First-principles data

barium scandium vanadium nitride (Ba2ScVN4) [P4mm] by DFT (PBE) (remark: doubtful) → average DOS within approximately ±0.2 eV of the Fermi level 0.148 states/eV per atom
hafnium titanium silicide (HfTiSi2) [Cmmm] by DFT (PBE) → average volume per atom 16.2 Å³ per atom
corundum-type Ga2O3, +2% [0001] uniaxial strain, lateral dimensions fixed by AM05 → electron band mass 0.22 m₀; vs observed: Ga2O3 (alpha (corundum, rhombohedral), R-3c): electron mass 0.316 m_e (film, along c, infrared ellipsometry)
magnesium cadmium tin oxide (MgCdSn2O4) [Amm2] by MACE-MPA-0 (machine-learned potential) (remark: doubtful: it relaxed to a cell whose proportions differ from the given one's by over 8%; without LO-TO splitting) → highest optical phonon frequency at Γ 489 1/cm
zinc-blende CdSe by PBE0 → calculated minimum direct band gap 2.137 eV; vs observed: band gap 1.77 eV (cubic, 0 K value)
In4Al2B2Sb3As5 [Amm2], +1.12% shear strain between [100] and [010] by DFT-LDA → calculated band gap 0.00 eV
Sc2PbZrO6 [Pmn21] by r2SCAN+rVV10 → electron band mass 5.23 m₀
lanthanum ruthenium germanide (LaRu2Ge2) [I4/mmm], +1% (110) biaxial strain by DFT (PBEsol) → min. optical phonon freq. at Γ (imag. as negative) 100.1 1/cm
MoReS4 [P-6m2], at 1 GPa by optB86b-vdW → net spin moment 0.07 μB per atom
Nb3MoO6 [R3], +1% biaxial strain in the (0001) plane by DFT (PBEsol) → average volume per atom 11.2 Å³ per atom
Ge3SiC2 [P3m1] by DFT-LDA → average volume per atom 14.9 Å³ per atom
BAlAsSb [R3m] by r2SCAN meta-GGA → electron band mass 0.33 m₀
titanium iron tin carbide (Ti2Fe4SnC) [P4/mmm], pressure: 12 GPa by DFT (PBEsol) → average volume per atom 10.9 Å³ per atom
CuAgBr2 [R3m], -1% uniaxial strain along [0001] by DFT (PBEsol) → average volume per atom 25.1 Å³ per atom
Ni-Pb compound NiPb2 [Pnnm] by PET-OMat-S (machine-learned potential) (remark: without LO-TO splitting) → highest optical phonon frequency at Γ 207 1/cm
nickel platinum silicide (Ni4Pt2Si3) [Amm2], ε_[010] = -0.5%, uniaxial by DFT (PBE) → maximum first-shell bond length around platinum 2.430 Å, average lateral strain 0.227 %
Pb4Sn2Se3Te3 [Cm] by HSE06@PBE → calculated minimum direct band gap 0.433 eV
lithium hydride (LiH) [Fm-3m], -2% (111) biaxial strain by DFT (PBEsol) → static dielectric constant 13.3; vs observed: unstrained LiH (Fm-3m): static permittivity 13.2 (298 K, lithium-6 isotope)
ZnMnTe2 [R3m] by DFT (PBE) (remark: not the ground state) → largest on-site spin moment 4.283 Bohr magnetons
barium strontium zirconium oxide (Ba3SrZr2O8) [Amm2], ε_[001] = -1.5%, uniaxial by r2SCAN meta-GGA → lattice constant a 5.933 Å, lattice parameter b 5.933 Å, cell parameter along the c axis 13.10 Å, theoretical density 5.833 g/cm^3, average distance from each atom to its closest neighbor 2.219 Å, d_min(Ba–first shell) 2.510 Å
Mn-Fe-Co-Ni compound Mn2Fe2CoNi3 [P4mm], pressure: 5 GPa by WC → average DOS within approximately ±0.2 eV of the Fermi level 1.184 states/eV per atom, largest on-site spin moment 2.263 Bohr magnetons
TlInSSe [P4/mmm] by PET-OMAD-S (machine-learned potential) → average volume per atom 24.0 Å³ per atom
Re-Au-Ga compound Re2AuGa [P4/mmm] by revPBE → average DOS within approximately ±0.2 eV of the Fermi level 0.808 states/eV per atom, avg. Fermi velocity vF 4.446 10⁵ m/s
platinum silicide (PtSi) [Fm-3m] by SevenNet-0 (machine-learned potential) → total-energy difference E − E_Pnma 269.6 meV per atom